First-principles data

Crystal & Symmetry & System & Functional & Remark & Result & lab value \\
\hline
Sc$_2$PN & P4/mmm, No. 123 & - & PET-OMat-S (machine-learned potential) & - & lowest optical phonon at the zone centre (negative if imaginary) -221.5 cm⁻¹ & - \\
HfSeH2 & R3m & - & DFT-LDA & - & lowest optical phonon at the zone centre (negative if imaginary) 173.5 cm⁻¹ & - \\
Y$_2$NiZnSi$_2$ & Pmm2, No. 25 & at 7.5 GPa & PET-OMat-S (machine-learned potential) & doubtful: it relaxed to a cell whose proportions differ from the given one's by over 8% & lowest optical phonon at the zone centre (negative if imaginary) 128.4 cm⁻¹ & - \\
LiLuNiSn & F-43m & - & r2SCAN meta-GGA & - & lowest optical phonon at the zone centre (negative if imaginary) 148.0 cm⁻¹ & - \\
NbTiSi & I4/mmm, No. 139 & on the lattice of ZrTiSi & DFT (PBEsol) & - & lowest optical phonon at the zone centre (negative if imaginary) 107.3 cm⁻¹ & - \\
yttrium niobate & Cmc2$_1$, No. 36 & - & HSE06 hybrid DFT & - & lowest optical phonon at the zone centre (negative if imaginary) 83.51 cm⁻¹ & - \\
NaAuICl & R3m, No. 160 & - & SevenNet-0 (machine-learned potential) & - & lowest optical phonon at the zone centre (negative if imaginary) 43.06 cm⁻¹ & - \\
PbGaAlTe$_4$ & P4/nbm, No. 125 & - & B3LYP & - & lowest optical phonon at the zone centre (negative if imaginary) -35.00 cm⁻¹ & - \\
Mg2Hg2ZnS5 & R3m & - & DFT (PBEsol) & - & lowest optical phonon at the zone centre (negative if imaginary) 21.56 cm⁻¹ & - \\
Y$_2$Zn$_6$Ga & P-3m1, No. 164 & - & PET-MAD-S 1.6 (machine-learned potential) & - & lowest optical phonon at the zone centre (negative if imaginary) 89.63 cm⁻¹ & - \\
copper(I) selenide & Pn-3m, No. 224 & - & DFT-LDA & - & lowest optical phonon at the zone centre (negative if imaginary) -49.86 cm⁻¹ & - \\
CoPt2Ni & P4/mmm & - & HSE06 hybrid DFT & doubtful: the run may have ended in a false, metastable or unconverged electronic or spin state & lowest optical phonon at the zone centre (negative if imaginary) 115.8 cm⁻¹ & - \\
Ga3Al3N2As4 & P3m1 & - & r2SCAN meta-GGA & - & lowest optical phonon at the zone centre (negative if imaginary) 46.09 cm⁻¹ & - \\
chalcostibite copper antimony disulfide & - & - & r2SCAN meta-GGA & - & lowest optical phonon at the zone centre (negative if imaginary) 35.18 cm⁻¹; mean lattice thermal conductivity at 300 K 3.234 W/(m K); mean lattice thermal conductivity at 300 K with a single isotope of each element 3.244 W/(m K) & thermal conductivity 1.5 W/(m K) (300 K) \\
In2Ga3AlN6 & P3m1 & - & PET-MAD-S 1.6 (machine-learned potential) & - & lowest optical phonon at the zone centre (negative if imaginary) 59.17 cm⁻¹; mean lattice thermal conductivity at 300 K 73.62 W/(m K); lattice thermal conductivity across the c axis at 300 K 85.81 W/(m K); lattice thermal conductivity along the c axis at 300 K 49.23 W/(m K); mean lattice thermal conductivity at 300 K with a single isotope of each element 78.75 W/(m K) & - \\
K$_2$CoF$_2$Br$_2$ & C2/m, No. 12 & +1% biaxial strain in the (001) plane & HSE06 hybrid DFT & - & lowest optical phonon at the zone centre (negative if imaginary) 61.53 cm⁻¹ & - \\
SrCaIr$_4$Ge$_4$ & Cmmm, No. 65 & - & r2SCAN meta-GGA & - & lowest optical phonon at the zone centre (negative if imaginary) 77.84 cm⁻¹ & - \\
Zr$_2$CoSi$_2$ & C2/m, No. 12 & -2% uniaxial strain along [100] & PET-OMat-S (machine-learned potential) & - & lowest optical phonon at the zone centre (negative if imaginary) 128.7 cm⁻¹ & - \\
GdMnCo4 & F-43m & - & DFT (PBEsol) & not the ground state & lowest optical phonon at the zone centre (negative if imaginary) 132.7 cm⁻¹ & - \\
NbRuGe & P-6m2, No. 187 & - & r2SCAN meta-GGA & - & lowest optical phonon at the zone centre (negative if imaginary) 118.0 cm⁻¹; resistivity from phonons at 300 K (in the basal plane) 35.06 μΩ cm; resistivity from phonons at 300 K (along c) 22.26 μΩ cm; electron-phonon coupling constant λ 0.727; electrons' mean free path at 300 K 4.140 nm & - \\
Ba$_2$AgCu & R3m, No. 160 & - & DFT-LDA & - & lowest optical phonon at the zone centre (negative if imaginary) 47.87 cm⁻¹ & - \\
TiRhAl$_6$ & P4/mmm, No. 123 & - & DFT (PBEsol) & - & lowest optical phonon at the zone centre (negative if imaginary) 74.40 cm⁻¹ & - \\
FrAu$_3$S$_2$ & P-3m1, No. 164 & - & DFT (PBEsol) & - & lowest optical phonon at the zone centre (negative if imaginary) 34.33 cm⁻¹; mean electronic relative permittivity 5.936; long-wavelength refractive index (mean over directions) 2.436; birefringence (extraordinary less ordinary index) -0.564 & - \\
LiSn$_2$I$_5$ & C2, No. 5 & - & optB88-vdW & - & lowest optical phonon at the zone centre (negative if imaginary) 28.71 cm⁻¹ & - \\
TiAu4 & I4/m & - & EAM (force field) & - & lowest optical phonon at the zone centre (negative if imaginary) 71.22 cm⁻¹ & - \\
La2PtAl & Amm2 & - & DFT (PBEsol) & - & lowest optical phonon at the zone centre (negative if imaginary) 45.58 cm⁻¹ & - \\
Sn2O3 & C2/m & - & r2SCAN+D3(BJ) & - & lowest optical phonon at the zone centre (negative if imaginary) 64.80 cm⁻¹ & - \\
Ca6S5Se & C2/m & at 4 GPa & r2SCAN meta-GGA & - & lowest optical phonon at the zone centre (negative if imaginary) 136.1 cm⁻¹; mean electronic relative permittivity 4.807; long-wavelength refractive index (mean over directions) 2.193 & - \\
V$_2$W & I4/mmm, No. 139 & - & r2SCAN meta-GGA & - & lowest optical phonon at the zone centre (negative if imaginary) 207.4 cm⁻¹ & - \\
ScNbO4 & C2/m & - & DFT (PBEsol) & - & lowest optical phonon at the zone centre (negative if imaginary) 82.63 cm⁻¹; mean electronic relative permittivity 4.663; mean lattice thermal conductivity at 300 K 8.672 W/(m K); mean lattice thermal conductivity at 300 K with a single isotope of each element 8.675 W/(m K); long-wavelength refractive index (mean over directions) 2.159 & - \\
Cd$_3$ZnSe$_3$Te & Pm, No. 6 & - & optPBE-vdW & - & lowest optical phonon at the zone centre (negative if imaginary) 29.18 cm⁻¹ & - \\
Zn8SeTe7 & P-42m & - & Stillinger-Weber (force field) & - & lowest optical phonon at the zone centre (negative if imaginary) 56.62 cm⁻¹ & - \\